Computed values

## Cu2CdSiTe3S (space group Pc)
HSE06 results
calculated band gap: 1.36 eV

## Pb2CdS3 (space group I4/mmm), +1% biaxial strain in the (110) plane
DSH results
calculated band gap: 0.99 eV

## Ga2In3N5 (space group C2/m)
LDA results
calculated band gap: 0.15 eV

## Al3S4 (space group P-43m)
HSE06 results
calculated band gap: 0.00 eV

## Rb3Cl2Br (space group P-3m1)
GW (G₀W₀@PBE) results
calculated band gap: 7.23 eV

## α-molybdenum monoboride, uniaxial strain ε = +3% along [001]
r2SCAN results
calculated band gap: 0.00 eV
measured: unstrained MoB (α, I41/amd): band gap = 0 eV (metallic, no gap)

## AgNiCoSb4 (space group C2/m)
PBEsol results
calculated band gap: 0.00 eV

## Pb2InYO7 (space group Imma)
GW (G₀W₀@HSE06) results
calculated band gap: 1.64 eV

## MgAlInSnO6 (space group R3)
LDA results
calculated band gap: 2.62 eV

## cadmium titanium oxide (CdTiO3) (space group Pnma), uniaxial strain ε = +0.8% along [001]
M08-SO results
calculated band gap: 6.96 eV
measured: unstrained CdTiO3 (Pnma): band gap = 2.8 eV (powder, diffuse reflectance)

## Rh6Ru2Cr (space group C2/m), +1.2% biaxial strain parallel to (001)
PBEsol results
calculated band gap: 0.00 eV

## Ag3MnSe4 (space group I-42m), FM
PBEsol results
calculated band gap: 0.00 eV

## RaMgSbH (space group P3m1)
r2SCAN+SOC results
calculated band gap: 1.96 eV

## C8H10P2 (space group P21/c), at 4 GPa
HSE06+D3(BJ) results
calculated band gap: 3.95 eV

## Fe5V4Ge (space group P4/mmm)
r2SCAN results
remark: doubtful
calculated band gap: 0.00 eV

## V7Rh (space group I4/mmm)
LAK results
calculated band gap: 0.00 eV

## HgPbSSe (space group P2/m)
TPSS results
calculated band gap: 0.00 eV

## Cd5TiSc4 (space group P4/mmm), -0.5% biaxial strain parallel to (110)
HSE06 results
calculated band gap: 0.00 eV

## Mo2Zr3HfSi4 (space group Amm2)
HSE06 results
calculated band gap: 0.00 eV

## C3H6N10Se3 (space group P1), at 2 GPa
HSE06+D3(BJ) results
calculated band gap: 0.77 eV

## ilmenite cadmium metastannate (space group R-3)
r2SCAN results
calculated band gap: 1.75 eV
measured: band gap = 3.07 eV (ilmenite)

## Nb4TaN5 (space group R-3m), pressure: 6 GPa
r2SCAN+rVV10 results
calculated band gap: 0.00 eV

## GeH3BCl5PPb (space group P2_1/m), pressure: 1 GPa
r2SCAN+D3(BJ) results
calculated band gap: 1.22 eV

## SnCoFeCuGe (space group Pmma), AFM ↑↓↑↓
HSE06 results
calculated band gap: 0.00 eV